Calculated properties

Calculations on aluminum phosphide (AlP) (P6$_3$mc) (lattice parameters set to AlAs values) with PBEsol0 yield a theoretical E$_g$ of 3.46 eV. Measurements on unstrained AlP (phase not stated) find a band gap of 2.45 eV (approximate).
With vdW-DF-C09, we obtain for 2H-niobium diselenide (P6$_3$/mmc) a cell volume per atom of 21.9 A^3/atom. Experiment gives NbSe2 (P63/mmc) a volume of 21.44 Å³/atom (diffraction).
Calculations on ordered Sn$_{0.5}$Ge$_{0.5}$ (P6$_3$/mmc) with DFT (LDA) (remark: doubtful: it includes the strain energy of another functional's geometry) yield a ΔE relative to the WZ phase of 110.5 meV atom⁻¹.
Calculations on MnTa2O6 (P42/mnm) with DFT (r2SCAN) yield a net magnetic moment μ of 0.56 Bohr magnetons per atom.
Calculations on Mo3AgS3 (P63/m) with PET-MAD-S 1.6 (machine-learned potential) yield an enthalpy of formation of -0.53 eV per atom.
Calculations on WNb$_2$CrN$_4$ (P-3m1) with SevenNet-0 (machine-learned potential) (remark: not the ground state; without LO-TO splitting) yield a top zone-centre optical mode of 444 cm⁻¹.
Calculations on A15 Nb$_3$Rh ((001)-plane biaxial strain: +1.6%) with PET-OMAD-S (machine-learned potential) yield a strain energy E$_s$ of 9.047 meV atom⁻¹ and a mean biaxial stress (tension positive) of 5.284 GPa.
With DFT (PBEsol), we obtain for Fe$_7$PtPd$_6$ (P4/mmm) ((001)-plane biaxial strain: +1.5%) a unit cell dimension a of 2.712 Å, a lattice parameter c of 25.53 Å, a mass density of 10.83 g cm⁻³, an avg. NN distance r$_{NN}$ of 2.645 Å, a minimum first-shell coordination distance d$_{min}$ of Pt of 2.651 Å and a longest Pt bond length in the first coordination shell of 2.712 Å.